Crystal, Symmetry, Functional, Result, experimental value
Bi2S3, C2/m, r2SCAN+rVV10, average volume per atom 27.0 Å³/atom, Bi2S3 (Pnma): volume = 25.36 Å³/atom (diffraction)
Ca2AmSbO6, Pc, r2SCAN shifted to the HSE06 gap, refractive index extrapolated to infinite wavelength 1.88; clamped-ion dielectric permittivity ε(∞) 3.52; index of refraction n for 589 nm light 1.91; double refraction at long wavelengths 0.017; 589 nm birefringence 0.022; reciprocal dispersive power 30, -
Rb3Ce3InSe8, R-3m, r2SCAN+rVV10, In–Se nearest-neighbor distance 2.83 Å; Ce–Se nearest-neighbor distance 2.93 Å; Rb–Se nearest-neighbor distance 3.43 Å, -
Ca(OH)2, P21/c, DFT (r2SCAN), bulk-to-shear modulus ratio 1.58; longitudinal acoustic velocity 6.33 km/s; transverse acoustic velocity 3.71 km/s; average elastic wave velocity v_m 4.11 km/s; characteristic Debye temperature Θ 579 K; κ_min 1.7 W/(m·K), "Ca(OH)2 (P-3m1): longitudinal speed of sound = 5.2 km/s (single crystal, Brillouin scattering), transverse speed of sound = 3.08 km/s (single crystal, Brillouin scattering)"
CaTi2Pd9, P4/mmm, DFT (r2SCAN), incompressibility 155 GPa, -
Mg2V3O8, C2/m, r2SCAN+U, average electron effective mass 4.30 m_e, -
ScP3O9, Cc, r2SCAN with spin–orbit coupling, spin-orbit-induced spin splitting in the valence band 0.00 meV; spin splitting of the conduction band 0.00 meV, -
ZrAgZn11, C2/m, DFT (r2SCAN), interband ε_2 at 0.5 eV 73; interband ε_2 at 0.75 eV 58; interband ε_2 at 1 eV 39; interband ε_2 at 1.25 eV 28; interband ε_2 at 1.5 eV 25; interband ε_2 at 2 eV 24, -
Li5MnH8, Cmmm, DFT (r2SCAN), Mn–H nearest-neighbor distance 1.64 Å; Li–H nearest-neighbor distance 1.95 Å, -
Ir2ZnIn2, C2/c, DFT (r2SCAN), ΔE_f -0.18 eV/atom, -
TiRh4Ir, Cmmm, DFT (r2SCAN), interband ε_2 at 3 eV 26; interband ε_2 at 5 eV 6.1, -
NaCuTiSeS2, Cmcm, DFT (r2SCAN), average net Bader charge per Na atom 0.88 e; average net Bader charge per Cu atom 0.40 e; average net Bader charge per Ti atom 1.80 e; average net Bader charge per Se atom -0.93 e; average net Bader charge per S atom -1.08 e, -